With LDA, we obtain for orthorhombic MnSe in Pmc2<sub>1</sub>, #26 a net magnetic moment μ of 0.0 Bohr magnetons per atom. Calculations on BaPbTi2O6 in Fm-3m with MACE-MPA-0 (machine-learned potential) yield a mean atomic volume of 13 Å³/atom. With PBE, we obtain for rhombohedral ordered LaAg<sub>2</sub>In<sub>0.5</sub>Ga<sub>0.5</sub> in R-3m, #166 a mean atomic volume of 23 Å³/atom. Calculations on monoclinic PtNi<sub>3</sub>SiGe<sub>3</sub> in Pm, #6 ((001)-plane biaxial strain: -1.2%) with PBEsol yield a maximum first-shell Pt–neighbour separation r<sub>max</sub> of 2.810 Å and an ε<sub>zz</sub> (z normal to the (001) plane) of 1.447 %. Measurements on unstrained CdSe (P63mc) find a hole mass of 0.6 m_e. With PBE, we obtain for wurtzite CdSe in P63mc (+2.4% biaxial strain in the (0001) plane, other dimensions held) a hole conductivity effective mass (directional harmonic mean) of 0.146 m_0, an E<sub>strained</sub> − E<sub>unstrained</sub> of 9.421 meV per atom and an average of the two in-plane principal stresses (tension taken as positive) of 2.235 GPa. Calculations on monoclinic ordered InGa<sub>0.5</sub>Al<sub>0.5</sub>O<sub>3</sub> in Cm, #8 (+1.5% uniaxial strain parallel to [010]) with HSE06@PBE yield a computed E<sub>gap</sub> of 3.5 eV. With PET-OMat-S (machine-learned potential), we obtain for tetragonal NaZn<sub>2</sub>Mg<sub>2</sub> in I4/mmm, #139 (remark: doubtful: it relaxed to a cell whose proportions differ from the given one's by over 8%) an elastic stiffness c11 of 21.72 GPa, an elastic stiffness c12 of 33.98 GPa, an elastic stiffness c13 of 24.31 GPa, an elastic stiffness c33 of 46.03 GPa and an elastic stiffness c44 of 14.63 GPa. With r2SCAN, we obtain for hexagonal InAlO<sub>3</sub> in P6<sub>3</sub>/mmc, #194 ((0001)-plane biaxial strain: +1.5%) a m<sub>e</sub>* of 0.29 m_0. With HSE06, we obtain for Al5GaP6 in P31m (+0.8% biaxial strain in the (0001) plane) a computed E<sub>gap</sub> of 2.5 eV. Calculations on monoclinic GeSiAs<sub>2</sub>O in Cc, #9 ((100)-plane biaxial strain: -1.2%) with LDA yield a hole conductivity effective mass (directional harmonic mean) of 0.462 m_0. Calculations on hexagonal MgIn<sub>2</sub>SiO<sub>6</sub> in P-6m2, #187 with MACE-MPA-0 (machine-learned potential) yield a lowest ω<sub>opt</sub>(Γ) (< 0 if imaginary) of 75.61 1/cm. Experiment gives SiC (P63mc) a band gap of 3.28 eV (4H, p-type). With GLLB-SC, we obtain for 4H-SiC in P6<sub>3</sub>mc, #186 (initially P63mc) a computed E<sub>gap</sub> of 3.6 eV. With LDA, we obtain for tetragonal BiFeO<sub>3</sub> in P4mm, #99 (remark: not the ground state; doubtful: it includes the strain energy of another functional's geometry) an enthalpy of formation of -1.3 eV atom⁻¹. With PBE, we obtain for ZrNbSi2O8 in P1 (on the lattice of ZrTiSi2O8) a mean distance to the closest neighbouring atom of 1.699 Å and a Nb-site bond length averaged over the 4 nearest neighbours of 1.909 Å. With LDA, we obtain for orthorhombic TiSi<sub>2</sub>O<sub>6</sub> in C222, #21 (under biaxial strain of +3% in the (001) plane, other dimensions fixed) a computed minimum vertical band gap of 4.008 eV. With PBE, we obtain for monoclinic Cu<sub>7</sub>In<sub>3</sub> in C2, #5 (keeping the Ag<sub>7</sub>In<sub>3</sub> lattice) a density of states N(E) averaged over approximately E<sub>F</sub> ± 0.2 eV of 0.344 states/eV per atom. Calculations on NbW2MoS8 in P3m1 with GFN1-xTB (tight binding) yield a lowest ω<sub>opt</sub>(Γ) (< 0 if imaginary) of 10.62 1/cm. Calculations on monoclinic Al<sub>3</sub>PAsSb in Cm, #8 ((001)-plane biaxial strain: +1.5%) with PBE yield a computed minimum vertical band gap of 0.956 eV. With PBE, we obtain for trigonal AuCuSn<sub>2</sub> in P-3m1, #164 a mean atomic volume of 21 Å³/atom. With SevenNet-0+D3(BJ) (machine-learned potential), we obtain for orthorhombic Sr<sub>2</sub>BiNbO<sub>6</sub> in Amm2, #38 a mean atomic volume of 23 Å³/atom. Calculations on an isolated sheet of ZrSn<sub>3</sub>S<sub>8</sub> with WC yield a computed minimum vertical band gap of 0.783 eV. When ZrO2 (Fm-3m) is measured, the volume is 11.34 Å³/atom (diffraction). With PET-OMat-S (machine-learned potential), we obtain for c-ZrO<sub>2</sub> a mean atomic volume of 11 Å³/atom. Calculations on Ge7Si in P3m1 (-0.75% uniaxial strain along [11-20]) with GFN1-xTB (tight binding) yield a mean atomic volume of 24 Å³/atom. With PBE, we obtain for Ni6Si4P in P21/m a mean atomic volume of 12 Å³/atom.